HSE06 hybrid DFT run on lithium selenoindate (space group R-3m, #166) finished: theoretical minimum direct energy gap = 1.87 eV; vs experimental value: LiInSe2 (Pna21): band gap 2.86 eV
r2SCAN meta-GGA run on RaNiSi (100) (space group C2/m, #12), without spin polarization finished: vacuum work function = 1.89 eV
HSE06 hybrid DFT run on cotunnite (PbCl2) (space group Pnma) finished: theoretical minimum direct energy gap = 4.14 eV; vs experimental value: band gap 4.86 eV (probably a direct gap, at an unstated temperature, from optical spectra, on microcrystals embedded in NaCl)
RPBE run on MnFeP2 (space group Pmn21), (011) surface finished: E_ads(H) from RPBE = -0.17 eV
r2SCAN meta-GGA run on CaPd6Sb (space group Fm-3m, #225) finished: magnetic moment per atom = 0.00 μ_B/atom
r2SCAN meta-GGA run on HgBeGeS4 (space group I-4, #82) finished: theoretical minimum direct energy gap = 2.00 eV
r2SCAN meta-GGA run on ZrPt6Sn (space group Fm-3m, #225) finished: theoretical band gap = 0.00 eV
r2SCAN+rVV10 run on ZrWTc2 (space group Fm-3m, #225) finished: volume per atom = 16.0 Å3/atom
HSE06 hybrid DFT run on fluorite-type barium difluoride finished: theoretical minimum direct energy gap = 8.87 eV; vs experimental value: smallest direct gap 11.0 eV (far-UV reflectance)
r2SCAN+rVV10 run on double perovskite lead scandium antimonate finished: volume per atom = 13.2 Å3/atom
DFT (PBE) run on BaCe2Rh6 (space group P-3m1) finished: volume per atom = 18.9 Å3/atom
r2SCAN meta-GGA run on TiN: the TiN(001) surface with 1 O and 2 H added, and 1 Ti removed, structure 3717ed finished: total energy change from the initial state = -1.88 eV
r2SCAN meta-GGA run on LuAc2Mg (331) (space group Fm-3m, #225) finished: surface energy = 0.84 J m⁻²
r2SCAN meta-GGA run on HfNF (space group Fdd2, #43) finished: shear modulus of elasticity = 77 GPa, E = 202 GPa
r2SCAN meta-GGA run on RhPtGe (111) (space group Pnma, #62) finished: vacuum work function = 4.96 eV
r2SCAN meta-GGA run on HfIrSi (112) (space group Pnma, #62) finished: vacuum work function = 4.38 eV
r2SCAN meta-GGA run on Cu2HgS2 (space group P-4m2) finished: ρ = 6.81 g cm⁻³, decomposition energy (negative if stable) = 104 meV per atom, cohesive energy = 2.97 eV atom⁻¹, Fermi-level density of states = 0.13 per eV per atom
HSE06 hybrid DFT run on Ba11Te3S6F4 (space group R-3m, #166) finished: theoretical minimum direct energy gap = 2.38 eV
r2SCAN+rVV10 run on BaAl4 (110) (space group I4/mmm, #139) finished: surface energy = 1.07 J m⁻²
r2SCAN meta-GGA run on SiO2: α-quartz with 1 C and 2 H added, in charge state +2, structure ea270c finished: total energy change from the initial state = -0.30 eV
r2SCAN+rVV10 run on LaIrSb (100) (space group Pnma, #62) finished: vacuum work function = 2.37 eV
r2SCAN+rVV10 run on half-Heusler ThNiSn (110), without spin polarization finished: surface energy = 1.68 J m⁻²
r2SCAN meta-GGA run on CsLi2F3 (space group Cmc2_1, #36) finished: ΔEf = -3.04 eV atom⁻¹
r2SCAN+rVV10 run on LiNiN (space group P-6m2), (11-20) surface, no spin finished: surface energy = 0.24 J m⁻²
DFT (PBEsol) run on Ga3InAs4 under −2% strain finished: energy relative to the constituent binaries = 17.3 meV per atom
r2SCAN meta-GGA run on LiSiBO4 (space group Pc, #7) finished: ρ = 2.78 g cm⁻³, cohesive energy = 6.12 eV atom⁻¹
r2SCAN meta-GGA run on CdSO4 (space group P6222) finished: decomposition energy (negative if stable) = 23 meV per atom
r2SCAN+rVV10 run on AlTe2 (space group C2/m, #12) finished: ΔEf = -0.32 eV atom⁻¹
r2SCAN meta-GGA run on Na3B7O12 (space group I-43d, #220) finished: theoretical band gap = 6.69 eV
r2SCAN+rVV10 run on Tl5Se2Br (space group I4/mcm) finished: magnetic moment per atom = 0.00 μ_B/atom
r2SCAN meta-GGA run on Rb2NbVO6 (space group Pmc21) finished: ΔEf = -2.58 eV atom⁻¹
VASP (HSE06) and PyCCE run on VV⁰ in 3C-SiC with side Sn and back Sn, 2% ¹³C and 2.5% ²⁹Si finished: isotropic ¹³C HFCC at C1 = 149 MHz, nuclear memories per centre = 0.402, Ramsey dephasing time = 2.20 µs